When InN (P63mc) is measured, the volume is 15.39 Å³/atom (diffraction).
Q: What does PET-MAD-S 1.6 (machine-learned potential) give for InN (F-43m)?
A: The atomic volume is 16 Å³ per atom.

Q: What does EAM (force field) give for Al₅Ti₃ (Pmmm, no. 47) (biaxial ε∥ = +3%, (001) plane)?
A: The atomic volume is 17 Å³ per atom.

Experiment gives Ru (P63/mmc) a volume of 13.55 Å³/atom (diffraction).
Q: What does LDA give for hexagonal close-packed elemental ruthenium?
A: The atomic volume is 13 Å³ per atom.

When unstrained PbTiO3 (P4mm) is measured, the volume is 12.62 Å³/atom (298 K, diffraction).
Q: What does SevenNet-l3i5 (machine-learned potential) give for lead(II) titanate (PbTiO₃) (Amm2, no. 38) (biaxial ε∥ = -0.75%, (001) plane)?
A: The atomic volume is 13 Å³ per atom.

Task: estimate the SevenNet-0 (machine-learned potential) result for BaHf₂O₆Sn (P4/mmm, no. 123).
Answer: atomic volume 15 Å³ per atom

Experiment gives SiSe2 (Ibam) a volume of 28.25 Å³/atom (diffraction).
Q: What does PBE+D3(BJ) give for silicon(IV) selenide (SiSe₂) (Ibam, no. 72)?
A: The atomic volume is 27 Å³ per atom.

Q: What does PET-OMAD-S (machine-learned potential) give for In2Ga3Al3N8 (Pm) (-1% biaxial strain in the (001) plane)?
A: The atomic volume is 12 Å³ per atom.

Q: What does r2SCAN give for Hf₂N₆TaZr₃ (P3m1, no. 156) (biaxial ε∥ = -1.5%, (0001) plane)?
A: The atomic volume is 11 Å³ per atom.

In experiments on PtZn (P4/mmm) at ambient pressure, the volume is 14.40 Å³/atom (diffraction).
Task: estimate the CHGNet 0.3.0 (machine-learned potential) result for L10 PtZn (P4/mmm) (at 3 GPa) (remark: doubtful: it relaxed to a cell whose proportions differ from the given one's by over 8%).
Answer: atomic volume 14 Å³ per atom

Measurements on unstrained Si3N4 (P63/m) find a volume of 10.39 Å³/atom (200 K, diffraction).
Q: What does PBE give for willemite-II trisilicon tetranitride (I4̄3d, no. 220) (+2.4% strain applied along the [111] axis)?
A: The atomic volume is 10 Å³ per atom.

Task: estimate the optB88-vdW result for Mo₃ReSe₈ (Pmm2, no. 25).
Answer: atomic volume 21 Å³ per atom

Experimentally, unstrained SrF2 (Fm-3m) has a volume of 16.26 Å³/atom (diffraction).
Q: What does PBEsol give for cubic strontium difluoride (biaxial ε∥ = +2.4%, (110) plane)?
A: The atomic volume is 16 Å³ per atom.

In the lab, unstrained Na3SbO4 (P2/c) shows a volume of 12.21 Å³/atom (diffraction).
Task: estimate the PBEsol result for trisodium antimonate (Na₃SbO₄) (P4̄3n, no. 218) (biaxial ε∥ = -1%, (111) plane).
Answer: atomic volume 15 Å³ per atom

Task: estimate the MACE-MPA-0 (machine-learned potential) result for SrSnO2 (R3m).
Answer: atomic volume 19 Å³ per atom

Task: estimate the PBEsol result for AsO₇VZn₂ (Cm, no. 8).
Answer: atomic volume 12 Å³ per atom

Task: estimate the LDA result for MoSeTe (P3m1, no. 156) (14% unlike-species pairs, P3m1 ordering).
Answer: atomic volume 22 Å³ per atom

Task: estimate the MACE-MPA-0 (machine-learned potential) result for CdHg₂S₃ (Imm2, no. 44).
Answer: atomic volume 27 Å³ per atom

Task: estimate the LDA result for CuGaLa₂Ni₈ (P6̄m2, no. 187).
Answer: atomic volume 14 Å³ per atom

As measured, ZrCl4 (P2/c) at ambient pressure has a volume of 27.82 Å³/atom (diffraction).
Task: estimate the r2SCAN+D3(BJ) result for zirconium chloride (ZrCl₄) (P2/c, no. 13) (pressure: 6 GPa).
Answer: atomic volume 22 Å³ per atom

Q: What does MEAM (force field) give for Co₃Pd (C2/m, no. 12) (biaxial ε∥ = +0.75%, (001) plane)?
A: The atomic volume is 12 Å³ per atom.

Task: estimate the r2SCAN result for Ti3Co3Ge2Si (P-6) (-1% biaxial strain in the (0001) plane).
Answer: atomic volume 13 Å³ per atom

Measurements on unstrained Li2O (Fm-3m) find a volume of 8.26 Å³/atom (diffraction).
Q: What does LAK give for dilithium oxide (Li₂O) (Fm3̄m, no. 225) (biaxial ε∥ = -1%, (111) plane)?
A: The atomic volume is 8 Å³ per atom.

Experimentally, SiO2 (P6222) has a volume of 13.23 Å³/atom (diffraction).
Q: What does Vashishta (force field) give for SiO2 (P6222)?
A: The atomic volume is 13 Å³ per atom.

Task: estimate the MACE-MPA-0 (machine-learned potential) result for Ba4CaSn5O15 (P4/mmm).
Answer: atomic volume 14 Å³ per atom